Calculated properties

[hybrid DFT (HSE06)] CsAlTe2 (C2/c), P substituting for Te, 1 in 24: unit-cell parameter a = 8.424 Å, cell parameter along the b axis = 13.50 Å, unit cell dimension c = 6.530 Å, average of the 2 shortest interatomic distances from the doping site = 2.355 Å, ΔV_atom/V_atom = -0.519 %
[hybrid DFT (HSE06)] CdMgS2 (No. 160): theoretical maximum bandgap in the neighbourhood of the Fermi energy = 2.807 eV, theoretical ε(lowest unoccupied) − ε(highest occupied) = 2.807 eV
[WC] RhSnSr (No. 129): theoretical energy band gap = 0.0 eV
[PET-MAD-S 1.6 (machine-learned potential)] AuCuIn (I4/mmm) (remark: without LO-TO splitting): highest optical phonon frequency at Γ = 179 cm^-1
[hybrid DFT (HSE06)] Ba5Sr4(100) (No. 139), thickness t = 21.5 Å: theoretical energy band gap = 0.0 eV
[hybrid DFT (HSE06)] Al2Mg3O12Si3 (No. 230), V_O^{0} defect, 80-atom simulation cell: theoretical maximum bandgap in the neighbourhood of the Fermi energy = 4.777 eV, theoretical ε(lowest unoccupied) − ε(highest occupied) = 4.777 eV; vs expt.: undoped Al2Mg3O12Si3 (pyrope, Ia-3d): band gap = 8.7 eV (300 K, normal-incidence specular reflectance)
[PBEsol+D3(BJ)] Ca3N2 (No. 164): theoretical direct band gap = 1.980 eV; vs expt.: Ca3N2 (α, anti-bixbyite, Ia-3): band gap = 1.55 eV
[DFT-PBEsol] V3WZr2 (No. 166), v_V^{0} defect, 24-atom cell, chemical potentials of the pure elements: defect formation enthalpy ΔH_f = 2.7 eV
[DFT-PBEsol] Mo8W (No. 139), C_i^{0} defect, 27-atom simulation cell: N(E) within ~0.4 eV of E_F = 0.678 states/eV per atom
[BEEF-vdW] Bi4Sb2SeTe8 (No. 8): direction-averaged hole mass m_h (harmonic mean) = 0.236 m_0
[DFT (r2SCAN)] full-Heusler AlCo2Fe, Cu_Fe defect, sublattice concentration 1/8: substitution energy = 1.5 eV
[DFT (r2SCAN)] Se10Sn2Ti2Zr, V_Ti^{0} defect in a sheet, 30-atom simulation cell: vertical distance between the top and bottom atoms = 3.743 Å
[vdW-DF2] MgLaIrSi2 (I-4m2), (100) surface, 8.2 Å film: E_vac − E_F = 3.3 eV
[sX-LDA] YAlO2S (P4mm), neutral O vacancy, 40-atom cell: theoretical ε(lowest unoccupied) − ε(highest occupied) = 1.994 eV
[DFT (r2SCAN)] In7Te10 (No. 155), Mo_In defect (site 1 of 3), sublattice concentration 1/14: unit-cell parameter a = 15.27 Å, unit cell dimension c = 19.06 Å, ΔV_atom/V_atom = -0.747 %
[HISS] CaCl2-type O2Pt: theoretical energy band gap = 2.9 eV; vs expt.: O2Pt (P-3m1): band gap = 1.8 eV (nanostructure, quoted from Jin et al.)
[r2SCAN+D3(BJ)] Nb2PtSe6 (No. 12), two-dimensional (2D) nanosheet, thickness 1 layer: N(E) within ~0.2 eV of E_F = 0.182 states/eV per atom
[HISS] K2Pt (No. 225): theoretical energy band gap = 2.2 eV
[DFT (r2SCAN)] CoPSc2 (No. 38): cell volume per atom = 16 Å3/atom
[DFT-PBEsol] PtRh4V3 (No. 38): cell volume per atom = 13 Å3/atom
[HSE06+D3] FeNb2S6 (No. 8): VRH shear modulus G = 24.09 GPa, modulus of elasticity (Hill average) = 61.34 GPa, VRH Poisson's ratio = 0.273
[MS-PBEl] Fr2H2Pt(100) (No. 139), thickness t = 8.8 Å: ionization potential = 1.8 eV
[hybrid DFT (HSE06)] Al3GaN4 (No. 9): theoretical maximum bandgap in the neighbourhood of the Fermi energy = 4.514 eV, theoretical ε(lowest unoccupied) − ε(highest occupied) = 4.514 eV; vs expt.: Al3GaN4 (alloy, P63mc): band gap = 5.2 eV (film, doped, 295 K, photoluminescence)
[DFT-PBEsol] Ge2MnSc2 (No. 127) (remark: not the ground state): N(E) within ~0.2 eV of E_F = 0.818 states/eV per atom, spin polarization around the Fermi energy = -32.60 %, VRH shear modulus G = 75.08 GPa, modulus of elasticity (Hill average) = 179.0 GPa, C11 = 175.9 GPa, C12 = 60.19 GPa
[DFT-PBEsol] KMnSb(100) (No. 129), thickness t = 9.1 Å (remark: not the ground state): specific surface energy = 0.5 J m⁻²
[PET-MAD-S 1.6 (machine-learned potential)] MoNb2Ru (No. 123), Mo_Ru^{0} defect, 32-atom cell, chemical potentials of the pure elements: defect formation enthalpy ΔH_f = 0.4 eV
[DFT (r2SCAN)] BaClN3(010) (No. 11), thickness t = 8.9 Å: ionization potential = 5.9 eV
[DFT (LDA)] HgSSn(11-20) (No. 156), thickness t = 9.9 Å (remark: doubtful: it includes the strain energy of another functional's geometry): specific surface energy = 0.2 J m⁻²
[hybrid DFT (HSE06)] LiAlH4 (I41/a): theoretical energy band gap = 5.0 eV
[r2SCAN+SOC] AuNb2Pt9 (No. 123), V_Nb^{0} defect, 24-atom cell, chemical potentials of the pure elements (remark: doubtful: it includes the strain energy of another functional's geometry): defect formation enthalpy ΔH_f = 3.5 eV
[TASK] Al3GaIn3N7 (No. 8), Cd_In defect (site 1 of 3), sublattice concentration 1/6 (remark: doubtful: the moment doesn't fit the electron count, so bands are partly filled on this k-mesh): theoretical maximum bandgap in the neighbourhood of the Fermi energy = 1.530 eV, theoretical ε(lowest unoccupied) − ε(highest occupied) = 0.000 eV
[PET-OMAD-S (machine-learned potential)] AuIn (No. 221): mixing energy relative to Au and In in the Im-3m structure = -102.4 meV atom⁻¹